{"formula": "SrGa2S2Se2", "sg": "Cccm", "xc": "r2SCAN+D4", "volume [Å³/atom]": 25}
{"formula": "GaAl2InPAs3", "sg": "Pm", "xc": "DFT (LDA)", "volume [Å³/atom]": 23}
{"formula": "Y2GeSi2", "sg": "Immm", "xc": "HSE12s", "volume [Å³/atom]": 21}
{"formula": "PdAuIn2", "sg": "P4/mmm", "xc": "PET-OMat-S (machine-learned potential)", "volume [Å³/atom]": 19}
{"formula": "SrMgAgZn", "sg": "R3m", "xc": "MACE-MPA-0 (machine-learned potential)", "volume [Å³/atom]": 27}
{"formula": "Y6AlGaC2", "sg": "Fm-3m", "xc": "DFT-PBEsol", "volume [Å³/atom]": 22}
{"formula": "BaAu2Sn2", "sg": "I4/mmm", "xc": "MS-PBEl", "volume [Å³/atom]": 26, "experimental value": "BaAu2Sn2 (P4/nmm): volume = 25.76 Å³/atom (273 K, diffraction)"}
{"formula": "LaY3O8", "sg": "Cm", "xc": "AM05", "volume [Å³/atom]": 13}
{"formula": "Ba2AuAs", "sg": "Fm-3m", "xc": "PET-OMat-S (machine-learned potential)", "volume [Å³/atom]": 33}
{"formula": "Ti2Pt2AlSb", "sg": "I-42d", "xc": "DFT (r2SCAN)", "volume [Å³/atom]": 19}
{"formula": "Mg2GeO4", "sg": "Cmc21", "xc": "DFT (r2SCAN)", "volume [Å³/atom]": 9, "experimental value": "Mg2GeO4 (Fd-3m): volume = 10.01 Å³/atom (diffraction)"}
{"formula": "Tl2CuAgS2", "sg": "P-4m2", "xc": "rVV10", "volume [Å³/atom]": 23}